Calculated properties

formula  space group  system  measured  theory  result
LaIr5  #191  -  -  PET-OMat-S (machine-learned potential)  formation enthalpy -0.28 eV/atom
Zn2GaIn3O8  #166  -  -  MACE-MPA-0 (machine-learned potential)  lowest optical phonon frequency at Γ (imaginary shown as negative) 75.78 1/cm
WMo  #67  (100) plane strained biaxially by +3%, remaining dimensions unchanged  -  r²SCAN  computed band gap 0.00 eV
cubic perovskite SrNbO3  -  pressure: 5 GPa  SrNbO3 (Pnma) at ambient pressure: volume = 13.07 Å³/atom (diffraction)  r2SCAN+SOC  atomic volume 12.8 Å³/atom
CoNi4Si10  #139  uniaxial strain ε = -2% along [100]  -  GGA-PBEsol  atomic volume 12.8 Å³/atom
PbCdSSe  #156  -  -  PET-MAD-S 1.6 (machine-learned potential)  atomic volume 24.9 Å³/atom
NbTaC  R3m  -  -  GGA-PBEsol  near-Fermi-level density of states (DOS, window half-width ≈ 0.2 eV) 0.654 states/eV per atom; mean Fermi velocity ⟨vF⟩ 3.769 10⁵ m/s
L12 Pt3Mn  -  magnetic moments reversed on every other (001) plane  Pt3Mn (Cu3Au type, Pm-3m): ordered moment = 3.6 μB (for Mn, 77 K, neutron diffraction and magnetization)  GGA-PBEsol  near-Fermi-level density of states (DOS, window half-width ≈ 0.4 eV) 0.905 states/eV per atom; maximum local spin moment 3.777 Bohr magnetons